Computed values

crystal & symmetry & system & functional & remark & result & expt. \\
\hline
Fe3GaTl2 & P4/mmm & - & MS-PBEl & - & largest atomic spin magnetic moment 2.561 Bohr magnetons & - \\
VPO5 & P42/mbc & +2% uniaxial strain along [001] & HSE06 hybrid DFT & - & calculated bandgap 3.39 eV & - \\
indium copper oxide (In$_{4}$CuO$_{7}$) & C2/m & - & DFT (PBEsol) & without LO-TO splitting & highest-frequency Γ mode without LO–TO splitting 721 cm-1 & - \\
Sc$_{4}$RuCo intermetallic & P4/mmm & - & MACE-MPA-0 (machine-learned potential) & - & mean atomic volume 19.6 Å^3/atom & - \\
vanadium selenide (V$_{3}$Se$_{4}$) & P$\bar{1}$ & - & MACE-MPA-0 (machine-learned potential) & - & mean atomic volume 18.4 Å^3/atom & V3Se4 (C2/m): volume = 18.24 Å³/atom (diffraction) \\
magnesium gold cobalt carbide (MgAu$_{2}$CoC) & P4/mmm & in the MgRh$_{2}$CoC lattice & LDA+SOC & - & net magnetization 0.13 μ_B/atom & - \\
NbWAl₂Rh₂ & Imm2 & cell parameters taken from NbWRu₂Rh₂ & HSE06 hybrid DFT & - & electronic DOS in a window of about ±0.2 eV centered on the Fermi energy 0.663 states/eV per atom & - \\
Sr4Al5Ga & Amm2 & - & r2SCAN meta-GGA & - & bulk elastic modulus 37 GPa & - \\